DFT results

[r²SCAN] Ir3O7 (P21/c): calculated VBM–CBM gap = 0.00 eV
[HSE] Ac2GeMgO6 (C2/m): calculated VBM–CBM gap = 5.65 eV
[r²SCAN] S3SeSiTh (C2): calculated VBM–CBM gap = 2.10 eV
[r²SCAN] LiCa3YMg3SeS7 (Pm): calculated VBM–CBM gap = 2.70 eV
[HSE] B24Ba70O72P23Rb3 (P-3m1): calculated VBM–CBM gap = 1.43 eV
[r2SCANh] La3Mo6O24Tl (P1): calculated VBM–CBM gap = 3.48 eV
[HSE] As3Se6Y7 (C2/m): calculated VBM–CBM gap = 0.51 eV
[G0W0 with spin-orbit coupling] As10Cs2Na2P2Si11Sn (P1): calculated VBM–CBM gap = 2.02 eV
[r2SCAN+U] BCu16La15O48 (Cm): calculated VBM–CBM gap = 0.49 eV
[HSE] AlAsGaSb (I212121): calculated VBM–CBM gap = 1.40 eV
[HSE] GdNaO2 (I41/amd): calculated VBM–CBM gap = 5.42 eV
[HSE] Na4Li11Sr8CuSi8O32 (I-4): calculated VBM–CBM gap = 4.08 eV
[HSE] AcCsO4Si (Pnma): calculated VBM–CBM gap = 6.33 eV
[HSE] O20Sn7Zr3 (P2/m): calculated VBM–CBM gap = 3.31 eV
[r²SCAN] Sc2Zr2C2NHF (R3m): calculated VBM–CBM gap = 0.00 eV
[HSE06 with spin-orbit coupling] Cu2Li2SeSiTe3 (Cm): calculated VBM–CBM gap = 0.14 eV
[DD-RSH-CAM] TiS3 (P21/m): calculated VBM–CBM gap = 1.18 eV [measured: band gap = 1.0 eV]
[r2SCAN+rVV10] BaHf2S6Sn (Pmc21): calculated VBM–CBM gap = 1.05 eV
[HSE] GaNaPd2Se4 (Pmmn): calculated VBM–CBM gap = 1.21 eV
[HSE] zinc pyroarsenate (P21/c): calculated VBM–CBM gap = 4.22 eV
[r²SCAN] B3Sc2Tl (P-3m1): calculated VBM–CBM gap = 0.00 eV
[HSE] BaBiO3 (R-3): calculated VBM–CBM gap = 2.44 eV
[HSE] Al15N16Y (Pmm2): calculated VBM–CBM gap = 3.74 eV
[HSE] Ni8OSe15 (Cm): calculated VBM–CBM gap = 0.00 eV